Simulation summary

LiBaB3S6 [Cc] by PET-OMat-S (machine-learned potential) → volume 23.4 Å³ per atom [measured: volume 22.00 Å³/atom (diffraction)]
Sn$_2$Ge$_3$C$_3$ [P3m1] by PBE → density of states within about 0.2 eV of the Fermi level 0.156 states/eV per atom
cupric oxide (CuO) [P4$_2$/mmc], under biaxial strain of +3% in the (001) plane by MACE-MPA-0 (machine-learned potential) → energy relative to the unstrained cell 10.72 meV/atom, mean in-plane stress, positive in tension 5.059 GPa
Ge$_3$Si$_3$N$_8$ [R3], under biaxial strain of -3.6% in the (0001) plane by PBEsol (remark: doubtful) → energy relative to the unstrained cell 46.20 meV/atom
MnFePtNi [Pmm2], under biaxial strain of -1% in the (001) plane by MACE-MPA-0 (machine-learned potential) → volume 13.0 Å³ per atom
W$_2$MoSi$_6$ [C222] by PBEsol → volume 13.3 Å³ per atom
ScGaN$_2$ [R$\bar{3}$m] by HSE03 → calculated smallest direct gap 3.732 eV
Hf$_2$SiN$_4$ [I$\bar{4}$2d] by PET-OMAD-S+D3(BJ) (machine-learned potential) → elastic constant C44 117.2 GPa, Poisson's ratio (Hill average) 0.302, longitudinal speed of sound in a polycrystal 6.005 km/s, transverse speed of sound in a polycrystal 3.196 km/s, elastic Debye temperature 465.6 K
In$_4$Al$_3$GaS$_{12}$ [R3] by SevenNet-l3i5 (machine-learned potential) → elastic constant C44 16.28 GPa, Poisson's ratio (Hill average) 0.364, longitudinal speed of sound in a polycrystal 5.205 km/s, transverse speed of sound in a polycrystal 2.407 km/s, elastic Debye temperature 296.1 K
GeSi$_2$N$_4$ [Cc], -2% [001] uniaxial strain by PBEsol → energy relative to the unstrained cell 5.876 meV/atom, uniaxial stress, positive in tension -9.165 GPa
La$_2$ScTiO$_6$ [Pm] by r²SCAN → largest spin moment on one atom 0.499 μB
NaGe$_2$N$_3$ [Cmc2$_1$], -2.25% [010] uniaxial strain by PBE → longest distance from Ge to its first shell of neighbours 1.894 Å, mean transverse strain 0.562 %